First-principles data

IrBe2Al in Fm-3m by DFT-r2SCAN → volume 11.0 Å3/atom
CaRuSi in P4/nmm by DFT-r2SCAN → volume 20.0 Å3/atom
Mg6GeO8 in Fm-3m by DFT-r2SCAN → volume 9.8 Å3/atom
Na2Li6Ti12B32Cl in R-3m by DFT-r2SCAN → volume 10.0 Å3/atom
Y2CTe in P63/mmc by r²SCAN+rVV10 → volume 22.2 Å3/atom
Cs7Ca2H11 in I4/mmm, tetragonal by r²SCAN+rVV10 → volume 25.4 Å3/atom
Pt4Cu3 in R-3m, rhombohedral by DFT-r2SCAN → volume 13.9 Å3/atom
Ce4Tc7Ge6 in Im-3m by DFT-r2SCAN → volume 17.8 Å3/atom
Pt2Sb3Te in Pm, monoclinic by r²SCAN+rVV10 → volume 24.1 Å3/atom
Zr4Tl2C2N in P-3m1, trigonal by DFT-r2SCAN → volume 16.7 Å3/atom
Pd2Tl2In in P-3m1, trigonal by DFT-r2SCAN → volume 21.5 Å3/atom
UO3 in Pm-3m by DFT-r2SCAN → volume 17.7 Å3/atom; vs measured: volume = 17.82 Å³/atom (diffraction)
Hg3(BF4)2S2 in I-4, tetragonal by HSE06+D3 → volume 16.3 Å3/atom
ordered Mg0.8Cd0.2Te in I-4, tetragonal by DFT-r2SCAN → volume 34.0 Å3/atom
KTa11B4Bi2 in Pmmm by DFT-r2SCAN → volume 16.8 Å3/atom
TlBi5B10O24 in Pc, monoclinic by HSE06+D3 → volume 11.4 Å3/atom